Computed values

MnFeSi₅ in Imma, No. 74 was studied in r2SCAN, where its volumetric mass density equals 4.56 g/cm^3, its energy above the lowest-energy combination of other phases equals 66 meV per atom, its E_coh equals 4.62 eV/atom and its density of states at the Fermi level equals 0.28 per eV per atom.
Within r2SCAN, V₅Mn₂Zn₃ in Pmma, No. 51 (remark: the magnetic order is undecided) is found to have a magnetic moment of 0.05 μB per atom.
Within r2SCAN, the (100) face of MnCo in Imma, No. 74 is found to have a surface energy γ of 2.15 J m-2.
LaRuF₇ in P2₁/c, No. 14 (no spin) was studied in r2SCAN+rVV10, where its atomic volume equals 12.9 Å^3/atom.
Within r2SCAN, Sc₃Ge₂ in Pnma, No. 62 (remark: the magnetic order is undecided) is found to have a magnetic moment of 0.18 μB per atom.
Within r2SCAN, La₂PtO₅ in C2/m, No. 12 is found to have a formation energy per atom of -2.63 eV/atom.
Within r2SCAN+rVV10, Cu₂Ga₂TaSe₅ in Pm, No. 6 is found to have a magnetic moment of 0.00 μB per atom.
Ge2Sb4Se3 in R-3m was studied in r2SCAN+D4, where its volumetric mass density equals 5.74 g/cm^3, its energy above the lowest-energy combination of other phases equals 52 meV per atom and its density of states at the Fermi level equals 0.02 per eV per atom.
AgScS₂ in I4₁md, No. 109 was studied in r2SCAN, where its magnetic moment equals 0.00 μB per atom.
Within r2SCAN, Sc₂FeRh₄AlB₂ in Pmc2₁, No. 26 is found to have a calculated VBM–CBM gap of 0.00 eV.
NaNiMn₁₂Fe₃W₆O₃₆ in P1, No. 1 was studied in r2SCAN+U, where its formation energy per atom equals -2.06 eV/atom.
Within r2SCAN+U, Na₃CrF₄ in Pm-3m, No. 221 is found to have a magnetic moment of 0.62 μB per atom.
Bi₂Mn₂O₃S₂ in I4/mmm, No. 139 was studied in r2SCAN+rVV10, where its atomic volume equals 15.9 Å^3/atom.
LuB₃O₆ in Ibam, No. 72 was studied in the RPA on formation and cohesion (on r2SCAN's orbitals), where its RPA formation energy equals -2.95 eV/atom and its cohesive energy E_coh from ACFDT-RPA equals 6.51 eV/atom.
Within r2SCAN, BaSrHfFePN₂H in P4/nmm, No. 129 is found to have a magnetic moment of 0.00 μB per atom.
Within r2SCAN+U, La2TbTiO6 in P21/c (remark: 4f moments left out) is found to have a maximum local moment m_max of 0.65 Bohr magnetons, a saturation magnetization of 0.00 T and a min(E_non-FM) − EFM of -5 meV per magnetic atom.
ordered Hf₀.₅Zr₁.₅Re₃Zn in P3m1, No. 156 was studied in r2SCAN, where its magnetic moment equals 0.00 μB per atom.
Within r2SCAN, Zr₃PtB₃ in Amm2, No. 38 is found to have a magnetic moment of 0.00 μB per atom.
Within r2SCAN, BeV3N4 in P63mc is found to have a formation energy per atom of -1.21 eV/atom.
Li₅N in C2/c, No. 15 was studied in r2SCAN, where its atomic volume equals 16.0 Å^3/atom.
Within r2SCAN+U, YPtCrO5 in P212121 (remark: the magnetic order is undecided) is found to have a magnetic moment of 0.38 μB per atom.
EuPtTiTe₅ in P2₁/m, No. 11 was studied in r2SCAN (remark: the magnetic order is undecided), where its maximum local moment m_max equals 6.86 Bohr magnetons, its saturation magnetization equals 0.34 T, its absolute DOS spin polarization at EF equals 45 % and its min(E_non-FM) − EFM equals 0.0 meV per magnetic atom.
Within r2SCAN+U, SrFe₂O₅ in R-3m, No. 166 is found to have an atomic volume of 10.9 Å^3/atom.
As measured, Bi2S3 (Pnma) has a cohesive energy of 2.89 eV per atom (heats of formation). As measured, Bi2S3 (bismuthinite, Pnma) has a density of 6.78 g/cm³ (natural mineral). Bi₂S₃ in R-3m, No. 166 (no spin) was studied in r2SCAN+rVV10, where its volumetric mass density equals 6.52 g/cm^3 and its E_coh equals 3.29 eV/atom.
Within r2SCAN, TaFe₄Si in P6₃mc, No. 186 is found to have an incompressibility of 205 GPa.
Within r2SCAN+U+rVV10, CoSbF₆ in P-1, No. 2 is found to have a volumetric mass density of 4.33 g/cm^3 and an energy above the lowest-energy combination of other phases of 40 meV per atom.
MoS₂ in P6₃/mmc, No. 194 was studied in r2SCAN+D4, where its magnetic moment equals 0.00 μB per atom.
Mo₂NF₃ in Amm2, No. 38 was studied in r2SCAN+U, where its magnetic moment equals 0.00 μB per atom.
In the lab, CuSiO3 (R-3) shows a volume of 15.50 Å³/atom (diffraction). CuSiO₃ in Pbcm, No. 57 was studied in r2SCAN+U, where its atomic volume equals 11.7 Å^3/atom.
Within r2SCAN, TaB₆ in P-3m1, No. 164 is found to have a magnetic moment of 0.00 μB per atom.
Within r2SCAN, the (001) surface of MnFe in P4/nmm is found to have a surface energy γ of 1.71 J m-2.
FeInTe₂ in Fdd2, No. 43 was studied in r2SCAN+rVV10, where its magnetic moment equals 0.00 μB per atom.